{"formula": "La2BiTe (lanthanum bismuth telluride)", "sg": "I41/amd", "case": "(101) surface, slab thickness = 11.6 Å", "xc": "WC", "remark": "doubtful: it includes the strain energy of another functional's geometry", "surface energy [J/m²]": 0.76}
{"formula": "Pt3Cu2Al10 intermetallic", "sg": "C2/m", "case": "neutral V_Al (site 2 of 5), 45-atom cell, μi = μi(pure element)", "xc": "MACE-MPA-0 (machine-learned potential)", "defect formation energy [eV]": 1.99}
{"formula": "CaInN (calcium indium nitride)", "case": "thin (100)-oriented layer, ca. 11 Å thick, in the ordered crystal's own setting, outermost In sites occupied by Ag", "xc": "PBEsol", "work function [eV]": 3.38}
{"formula": "Sc4Pd2AgIn intermetallic", "sg": "R-3m", "xc": "PBEsol", "remark": "without LO-TO splitting", "top optical phonon [cm⁻¹]": 223}
{"formula": "Fr2WBr6 (francium tungsten bromide)", "sg": "Fm-3m", "case": "(111) surface, slab thickness = 18.5 Å", "xc": "PBEsol", "surface energy [J/m²]": 0.08}
{"formula": "sulphur (S)", "sg": "P3221", "experiment": "S (Fddd): volume 25.76 Å³/atom (298 K, diffraction)", "xc": "r2SCAN+D3(BJ)-ATM+SOC", "volume [Å³ per atom]": 25.3}
{"formula": "Cu2CdGeSSe3(010) surface", "sg": "Cm", "case": "slab thickness = 16.0 Å", "xc": "r2SCAN", "electron affinity [eV]": 4.65}
{"formula": "Zn6S5Te(100) surface", "sg": "C2", "case": "slab thickness = 17.4 Å", "xc": "PBEsol", "ionization potential [eV]": 5.64}
{"formula": "V11Cr intermetallic", "sg": "Cmmm", "case": "(010) surface, slab thickness = 18.8 Å", "xc": "HSEsol", "work function [eV]": 5.05}
{"formula": "Ti4Nb4Rh intermetallic", "sg": "I4/mmm", "case": "vanadium replacing Nb, 1 in every 12 substituted", "xc": "HSE06", "density of states within about 0.4 eV of the Fermi level [states/eV per atom]": 1.010}
{"formula": "SrZnSn intermetallic", "sg": "P63/mmc", "case": "Mg_Zn, 1 in every 8 substituted", "xc": "r2SCAN", "lattice constant a [Å]": 4.647, "lattice constant c [Å]": 9.169, "mean distance from the doped site to its 3 nearest neighbours [Å]": 2.741, "change in volume per atom [%]": 1.302}
{"formula": "CsEuS2 (cesium europium sulfide)", "sg": "R-3m", "case": "(11-20) surface, slab thickness = 4.1 Å", "xc": "SCAN+rVV10", "electron affinity [eV]": 4.43}